{"formula": "orthorhombic IrW₃B₃", "sg": "Cmcm, #63", "xc": "DFT-r2SCAN", "mean atomic volume [Å3/atom]": 11.1}
{"formula": "tetragonal LiSiBO₄", "sg": "I4̄, #82", "xc": "DFT-r2SCAN", "mean atomic volume [Å3/atom]": 9.4, "lab value": "volume 9.29 Å³/atom (diffraction)"}
{"formula": "Ba2IrH5", "sg": "P4/nmm", "xc": "DFT-r2SCAN", "mean atomic volume [Å3/atom]": 16.4}
{"formula": "orthorhombic VCoO₄", "sg": "Cmcm, #63", "xc": "r2SCAN+U", "mean atomic volume [Å3/atom]": 10.6}
{"formula": "tetragonal InRh₂Zr₂", "sg": "P4/mbm, #127", "xc": "DFT-PBE", "mean atomic volume [Å3/atom]": 19.0}
{"formula": "cubic MgKBr₃", "sg": "Pm3̄m, #221", "xc": "DFT-r2SCAN", "mean atomic volume [Å3/atom]": 29.9}
{"formula": "monoclinic SnMn₂CsO₆", "sg": "Pm, #6", "xc": "DFT-PBE", "mean atomic volume [Å3/atom]": 17.4}
{"formula": "monoclinic LaKGeSe₄", "sg": "P2₁, #4", "xc": "DFT-PBE", "mean atomic volume [Å3/atom]": 31.5}
{"formula": "monoclinic ordered Ga₀.₂Al₀.₈As", "sg": "Cc, #9", "xc": "r2SCAN+rVV10", "mean atomic volume [Å3/atom]": 22.7}
{"formula": "SrPd3B", "sg": "Pm-3m", "case": "no spin", "xc": "DFT-r2SCAN", "mean atomic volume [Å3/atom]": 16.6}
{"formula": "tetragonal Hf₂CaBaO₆", "sg": "I4̄2m, #121", "xc": "DFT-r2SCAN", "mean atomic volume [Å3/atom]": 13.7}
{"formula": "trigonal Os₂NiBa₃O₉", "sg": "P3̄m1, #164", "xc": "r2SCAN+U", "mean atomic volume [Å3/atom]": 13.1}
{"formula": "Sr3Fe3O8", "sg": "Cmmm", "xc": "DFT-r2SCAN", "mean atomic volume [Å3/atom]": 12.2}
{"formula": "Ba2Mg14Pd3", "sg": "R-3m", "xc": "DFT-r2SCAN", "mean atomic volume [Å3/atom]": 23.2}
{"formula": "trigonal TcNa₂I₆", "sg": "P3̄1m, #162", "xc": "r2SCAN+rVV10", "mean atomic volume [Å3/atom]": 35.1}
{"formula": "monoclinic ScFe₂S₄", "sg": "C2/m, #12", "xc": "DFT-PBE", "mean atomic volume [Å3/atom]": 21.7}